With PBE, we obtain for an aluminum orthotantalate(001) slab (space group C2/m, No. 12) (6.2 Å thin film) an electron affinity of 2.55 eV.

Calculations on a neutral H interstitial (H$_{i}$) in HfSnGe$_{2}$O$_{8}$ (space group C2, No. 5) (24 atoms per supercell) with r2SCAN yield a largest shift of a host atom of 0.265 Å.

Calculations on an orthorhombic palladium monosilicide(001) slab (15.4 Å thin film) with WC yield a work function of 4.61 eV.

Calculations on Ta$_{3}$Nb$_{3}$C$_{2}$N$_{4}$ (space group Cm, No. 8) with PBEsol yield a lattice constant a of 12.09 Å, a lattice constant b of 2.997 Å and a lattice constant c of 7.517 Å.

With PBEsol, we obtain for manganese bismuthide (space group P6$_{3}$/mmc, No. 194) a lattice constant a of 4.225 Å, a lattice constant c of 5.627 Å, a density of 10.07 g/cm³, a mean distance to the nearest neighbour of 2.815 Å and a shortest distance between two atoms of 2.814 Å. Measurements on it find a = 4.29, c = 6.126 Å (NiAs type, 298 K, neutron diffraction) and a density of 9040 kg/m³ (NiAs type).

Calculations on an In$_{2}$GaSb$_{3}$(100) slab (space group I-4m2, No. 119) (6.9 Å thin film) with PBE yield a computed band gap of 0.21 eV.

Calculations on KNaI2 (space group R-3m) with PBEsol yield a volume of 37.5 Å³ per atom.

Calculations on the (100) surface of WGeSi (space group I4mm) (6.5 Å film) with PBEsol yield a density of states within about 0.2 eV of the Fermi level of 0.742 states/eV per atom.

Calculations on zircon-type thorium orthogermanate with HSE06+D3(BJ) yield a computed band gap of 5.82 eV.

Calculations on AuAg (space group P-6m2, No. 187) with PBEsol (remark: doubtful) yield a density of states within about 0.2 eV of the Fermi level of 0.298 states/eV per atom.

With SevenNet-l3i5 (machine-learned potential), we obtain for neutral Sn on the Se site (Sn$_{Se}$) (next to 1 Sn and 2 Ti) in a sheet of Ti$_{3}$SnSe$_{8}$ (supercell size: 36 atoms, reference: pure elements) a formation energy of 0.72 eV.

With PBE, we obtain for a Sn$_{2}$STe(11-20) slab (space group R-3m, No. 166) (8.5 Å thin film) an electron affinity of 3.74 eV.

With r²SCAN+D3(BJ), we obtain for a perovskite cadmium metastannate(001) slab (5.6 Å thin film) an electron affinity of 5.23 eV.

Calculations on Cl at the Se position (Cl$_{Se}$) in Pt$_{2}$S$_{2}$SeTe (space group P3m1, No. 156) (1 in every 4 substituted) with rev-vdW-DF2 yield a substitution energy of 0.47 eV.

With r2SCAN, we obtain for Ag2CO3 (space group P21/m) a volume of 12.5 Å³ per atom. As measured, Ag2CO3 (P21/m) has a volume of 12.57 Å³/atom (diffraction).

Calculations on a Hf$_{2}$Ni$_{2}$Al(100) slab (space group P4/mbm, No. 127) (3.5 Å thin film) with PBE yield a density of states within about 0.2 eV of the Fermi level of 1.002 states/eV per atom.

Calculations on Zr at the Sr position (Zr$_{Sr}$) in SrAg$_{2}$ (space group Imma, No. 74) (1 in every 8 substituted) with optB88-vdW (remark: doubtful: it includes the strain energy of another functional's geometry) yield a substitution energy of 2.33 eV.

Calculations on a neutral vacancy on the Y sublattice (V$_{Y}$) (site 1 of 2) in Y$_{2}$Ga$_{2}$AlInN$_{6}$ (space group P1, No. 1) (36 atoms per supercell) with PBEsol yield a net spin moment of the cell of 3 μB and a largest spin moment on one atom of 0.754 μB.

Calculations on a neutral Cu vacancy in Cu2O (space group Pn-3m) (48-atom cell) with PBE+D3 yield a computed widest gap near the Fermi level of 0.553 eV and a computed gap between filled and empty levels of 0.000 eV. Experiment gives undoped Cu2O (Pn-3m) a band gap of 2.0 eV (0 K).

Calculations on Ta$_{3}$Nb$_{2}$C$_{5}$ (space group I4/mmm, No. 139) with PBE (remark: doubtful) yield a density of states within about 0.4 eV of the Fermi level of 0.338 states/eV per atom.

With PBE, we obtain for Mn$_{3}$Al (space group Fm-3m, No. 225) (remark: not the ground state; doubtful: the run may have ended in a false, metastable or unconverged electronic or spin state) a volume of 11.6 Å³ per atom.

With r2SCAN, we obtain for GeSi$_{3}$C$_{3}$Sn (space group P3m1, No. 156) a formation energy of 0.35 eV per atom.

With PBEsol, we obtain for In at the Ti position (In$_{Ti}$) (site 2 of 2) in orthorhombic lanthanum dititanate (space group Cmc2$_{1}$, No. 36) (1 in every 8 substituted) a lattice constant a of 3.917 Å, a lattice constant b of 25.53 Å, a lattice constant c of 5.544 Å, a mean distance from the doped site to its 5 nearest neighbours of 2.109 Å and a change in volume per atom of 1.324 %.

With PBEsol, we obtain for a hafnium zirconate(010) slab (space group P2$_{1}$/m, No. 11) (3.6 Å thin film) an ionization energy of 6.14 eV.